VO2(M1) (P21/c): calculated and measured properties

Lattice thermal conductivity at 300 K: calculated: r2SCAN+U 5.4 W/(m K) | measured: 3.5 W/(m K) (thermal conductivity, polycrystal, 99% dense, 295 K, laser flash)
Density: calculated: r2SCAN meta-GGA 4.72 g/cm³; HSE06 hybrid DFT 4.65 g/cm³; r2SCAN+rVV10 4.76 g/cm³; r2SCAN+U 4.64 g/cm³; r2SCANh 4.69 g/cm³; DFT (PBE) 4.62 g/cm³; r2SCAN+U+rVV10 4.68 g/cm³ | measured: 4.654 g/cm³; 4.65 g/cm³; 4.68 g/cm³
Formation energy: calculated: DFT (PBE) -2.342 eV/atom; r2SCAN+U -2.456 eV/atom; r2SCANh -2.696 eV/atom; r2SCAN+U+rVV10 -2.464 eV/atom; r2SCAN+rVV10 -2.68 eV/atom; r2SCAN meta-GGA -2.623 eV/atom; HSE06 hybrid DFT -2.576 eV/atom | measured: -713.8 kJ/mol, or -2.466 eV/atom (formation enthalpy, monoclinic, 298 K)
Static dielectric constant: calculated: r2SCAN+U, with PBEsol+U's ε∞ 221.9 | measured: 30 (monoclinic, low-temperature insulating phase, approximate)
Band gap: calculated: G₀W₀@HSE06 1.85 eV; DFT (PBE) 0.00 eV; HSE06 hybrid DFT 1.25 eV; GW (G₀W₀@HSE06) 1.73 eV; r2SCAN+U 0.51 eV; r2SCAN+U+rVV10 0.47 eV; r2SCAN+rVV10 0.00 eV; r2SCANh 1.68 eV; r2SCAN meta-GGA 0.00 eV | measured: 0.7 eV (monoclinic, low-temperature semiconducting phase); 0.6 eV; 0.62 eV (optical gap, monoclinic, semiconducting phase, just below the 340 K transition, optical measurements)